DFT results

At the r²SCAN+rVV10 level, the rubidium vanadium sulfide Rb₂VS₃ in C2/m shows a cell volume per atom of 29.5 Å³/atom. At the r2SCAN level, intermetallic TiPt₅Ga in P4/mmm shows a distance between the nearest platinum and gallium atoms of 2.55 Å, a Pt–Pt nearest-neighbor distance of 2.76 Å and a distance between the nearest titanium and platinum atoms of 2.76 Å. At the r2SCAN level, LaIn7 in Fm-3m shows an unscreened free-electron (Drude) plasma energy of 6.07 eV, a lowest plasmon energy ħω_pl of 11.39 eV, a plasmonic FOM (−Re ε/Im ε) at 633 nm of 1.4, a fraction of incident sunlight absorbed by an opaque specimen of 20 %, a daylight transmittance of a 10 nm film of 19 % and an average interband ε₂ between 800 and 2500 nm of 69. At the r²SCAN+rVV10 shifted to the HSE06 gap level, the lithium yttrium indium bromide Li₂YInBr₆ in R3 shows a static refractive index n(0) of 1.97, an ion-clamped dielectric constant of 3.90, an optical constant n at 589 nm of 2.05, a Δn(λ → ∞) of 0.023, a birefringence Δn at 589 nm of 0.023 and an Abbe number (νd) of 18. According to r²SCAN+rVV10, FeOTe in Pmma has a largest magnetic moment from the spin density integrated over an atomic sphere of 3.41 μ_B. At the r2SCAN level, Pt14CuIn in Amm2 shows an average net Bader charge per Pt atom of -0.11 e, an average net Bader charge per Cu atom of 0.39 e and an average net Bader charge per In atom of 1.09 e. At the r²SCAN+rVV10 level, Bi2MnSe4 in Fd-3m shows an electric field gradient Vzz at Bi of -4.18 ×10²¹ V/m², an EFG asymmetry (Bi) of 0.00, an absolute value of eQV_zz/h at the bismuth nucleus of 42.6 MHz, a highest Bi NQR frequency of 7.10 MHz, an electric field gradient Vzz at Mn of 0.00 ×10²¹ V/m² and an electric field gradient Vzz at Se of 5.58 ×10²¹ V/m². At the r2SCAN level, intermetallic CaNiGa₃ in Cmcm shows an average Bader volume of Ca of 13.7 Å³, an average Bader volume of Ni of 17.0 Å³ and an average Bader volume of Ga of 19.2 Å³. At the r²SCAN+U level, the calcium manganese chromium oxide Ca₂MnCrO₆ in P-1 shows a cell volume per atom of 10.4 Å³/atom. At the r2SCAN level, the lanthanum iron phosphide LaFe₄P₁₂ in Im-3 shows a rigidity modulus of 130 GPa, a Young's modulus E of 309 GPa, a Poisson's coefficient ν of 0.19, a volumetric mass density of 5.13 g/cm3, a bulk modulus (K) of 164 GPa and an AU of 0.01. In experiments on it, the density is 5.08 g/cm³ (X-ray density, X-ray diffraction) and the bulk modulus is 150 GPa (powder, high-pressure synchrotron XRD). According to r2SCAN, intermetallic Pd₅Pt₄Ga₄ in I4/m has a cell volume per atom of 14.8 Å³/atom. At the r2SCAN level, potassium hexafluoroiridate(IV) (K₂IrF₆) in P-3m1 shows a TMF of 5.7 K and a Curie–Weiss θ of -5.9 K. According to r²SCAN+rVV10, the thallium mercury chloride Tl₄HgCl₄ in I4/m has a distance between the nearest thallium and chlorine atoms of 2.97 Å and a distance between the nearest thallium and mercury atoms of 3.27 Å. At the r2SCAN level, Ti3MoIr in Cmcm shows a bare plasma frequency ωpl of 2.83 eV, an rms electron group velocity at EF of 3.73 ×10⁵ m/s, a λ × ρ0 of 24.0 ×10⁻¹⁶ Ω m², a lowest Drude plasma frequency of 2.14 eV, a Drude plasma energy (maximum over directions) of 3.16 eV and a ρλ along the most favorable axis of 18.9 ×10⁻¹⁶ Ω m². According to r²SCAN+rVV10, the cesium zinc scandium sulfide CsZnScS₃ in Cmcm has an absolute value of eQV_zz/h at the zinc nucleus of 10.6 MHz, a highest Zn NQR frequency of 3.18 MHz, an electric field gradient Vzz at Sc of 2.07 ×10²¹ V/m², an EFG asymmetry (Sc) of 0.27, an absolute value of eQV_zz/h at the scandium nucleus of 11.0 MHz and a highest Sc NQR frequency of 2.34 MHz. According to r²SCAN+U, AuCr(SO₄)₂ in C2/m has a 5d orbital population per Au atom (occupied states) of 9.6, a normalized first moment of the occupied Au 5d projected density of states about the VBM of -0.93 eV, a 3d orbital population per Cr atom (occupied states) of 4.0, a normalized first moment of the occupied Cr 3d projected density of states about the VBM of -3.29 eV, a 3p orbital population per S atom (occupied states) of 1.2 and a normalized first moment of the occupied S 3p projected density of states about the VBM of -7.79 eV.